Calculated properties

According to LAK, an ultrathin sheet of In₅GaTe₆ has an ionization potential of 5.57 eV.

According to r2SCAN+D3(BJ), a (110)-oriented film of CdSe (ca. 9 Å thick, outermost selenium exchanged for tellurium) has an electron affinity of 3.81 eV.

At the r²SCAN level, a sheet of MnPtS4 [P2/m] (1 layer) shows a magnetic moment of 0.50 μB/atom.

According to r2SCAN+rVV10, the (100) surface of SiO2 [I41/amd] (3.5 Å film) has an ionization potential of 8.43 eV. As measured, SiO2 (amorphous) has an ionisation energy of 9.4 eV.

According to rVV10, a zinc-for-iron substitution (next to 8 Fe) in Fe₇Co [#229] (dopant: Zn, 14.3%) has a density of states within about 0.4 eV of the Fermi level of 0.725 states/eV per atom, a spin polarisation near the Fermi level of -20.09 %, a net spin moment of the cell of 16.41 μB and a largest spin moment on one atom of 2.514 μB.

At the r²SCAN level, In4P3Sb [P-43m] shows a lattice constant a of 6.068 Å, a density of 5.009 g/cm³, a mean distance to the nearest neighbour of 2.609 Å and a mean distance from P to its 4 nearest neighbours of 2.589 Å.

At the RPBE level, Hg₂SeTe [#160] shows a calculated band gap of 0.00 eV.

At the LDA level, Ge₇C [#215] shows a density of 5.607 g/cm³, a mean distance to the nearest neighbour of 2.208 Å, a lattice constant a of 5.362 Å, a mean distance from C to its 4 nearest neighbours of 2.087 Å and a mean distance from Ge to its 4 nearest neighbours of 2.364 Å.

According to PBE, TiSiN₂O [#9] (remark: doubtful: it includes the strain energy of another functional's geometry) has a formation energy of -1.63 eV/atom.

According to r²SCAN, a tin-for-gallium substitution in Ir₄In₅Ga₃ [#215] (1 out of 6) has a density of states within about 0.4 eV of the Fermi level of 0.442 states/eV per atom.

At the r²SCAN level, Na₈SeS₃ [#221] (remark: doubtful) shows a hole mass (harmonic mean over directions) of 1.027 m_e.

At the PBEsol level, a neutral cadmium-on-magnesium antisite in MgCdSe₂ [#122] (32 atoms per supercell, pure elements as reference) shows a formation energy of 1.32 eV.

According to PBEsol+D3, a (112̄0)-oriented film of BeSiP₂ (thickness: approx. 11 Å, indexing: ordered cell, substitution: As for outermost P) has an ionization potential of 5.12 eV.

At the PBE level, In₃Ga₃Sb₅P [#157] (remark: doubtful: it includes the strain energy of another functional's geometry) shows a formation energy of -0.13 eV/atom.

According to SCAN, B1 InSe has a density of states within about 0.4 eV of the Fermi level of 0.451 states/eV per atom.

According to LDA, an ultrathin sheet of Ga₆Te₂SeS₃ (remark: doubtful: it includes the strain energy of another functional's geometry) has an energy of mixing from Ga2TeS and Ga2SeS as such sheets of -3.050 meV/atom.

According to BLYP, the (010) Pd₂SiGe surface [#26] (12.3 Å thick film) (remark: doubtful: it includes the strain energy of another functional's geometry) has a surface energy of 0.88 J/m2.

At the PBEsol+D3 level, a sheet of Sb2Se3 [Pnma] (4 layers) shows an ionization potential of 4.87 eV. Experimentally, Sb2Se3 (orthorhombic, Pbnm setting, Pnma) has an ionisation energy of 5.13 eV ((100) face, XPS valence band edge and secondary electron cut-off).

According to PBE+D3(BJ), a sheet of In2SeS [Cm] (1 layer) (remark: doubtful) has an electron affinity of 4.35 eV.

According to PBE, a neutral strontium vacancy in scheelite-type SrMoO₄ (24-atom host supercell) has a net spin moment of the cell of 2 μB and a largest spin moment on one atom of 0.354 μB.

According to PBEsol, an antimony-for-magnesium substitution in MgO (1 out of 16) has a lattice constant a of 4.301 Å, a mean distance from the doped site to its 6 nearest neighbours of 2.315 Å and a change in volume per atom of 6.651 %.

According to r²SCAN, SnPbGe2Si20 [P1] has a hole mass (harmonic mean over directions) of 0.203 m_e.

At the PBE level, the (010) Al₅InAs₆ surface [#8] (18.3 Å thick film) (remark: doubtful: it includes the strain energy of another functional's geometry) shows a surface energy of 0.70 J/m2.

At the GLLB-SC level, the (010) YScO₃ surface [#11] (5.6 Å thick film) shows a calculated smallest direct gap of 7.325 eV.

According to LDA, the (010) surface of In2AlAs3 [Imm2] (12.6 Å film) has an electron affinity of 4.33 eV.

According to PBE+D3(BJ), an ultrathin sheet of BiSbTe₃ [#166] (thickness of 2 layers) has an electron effective mass of 0.09 m_e.

At the PBE level, B2 CoAl shows a formation energy of -0.61 eV/atom. Experimentally, it has a formation enthalpy of -26.4 kcal/mol (CsCl type).

At the PBEsol level, β-Li₅AlO₄ shows a volume of 9.3 Å³/atom. Experimentally, it has a volume of 9.35 Å³/atom (diffraction).

According to PBEsol, an ultrathin sheet of 3R-MoS₂ (thickness of 2 layers) (remark: doubtful) has an ionization potential of 5.46 eV. When MoS2 (2H monolayer, P63/mmc) is measured, the ionisation energy is 6.02 eV (monolayer, UPS).

According to revPBE, Al [Fm-3m] has a density of states within about 0.4 eV of the Fermi level of 0.415 states/eV per atom, a Drude plasma energy (mean over directions) of 12.40 eV and a resistivity times mean free path, ρλ (mean over directions) of 5.041 10⁻¹⁶ Ω m². Measurements on it find a plasma energy of 14.76 eV (Drude fit to measurements, epsilon infinity taken as 1) and a product of resistivity and mean free path of 7.6 10⁻¹⁶ Ω m² (single crystal, by Fuchs' model, residual resistivity against thickness).

At the PBE level, HfGeO₄ [#65] shows a transverse speed of sound in a polycrystal of 3.760 km/s and an elastic Debye temperature of 554.9 K.

According to PBE, the (110) Ti₂CN surface [#123] (4.2 Å thick film) (remark: doubtful: it includes the strain energy of another functional's geometry) has a surface energy of 1.49 J/m2.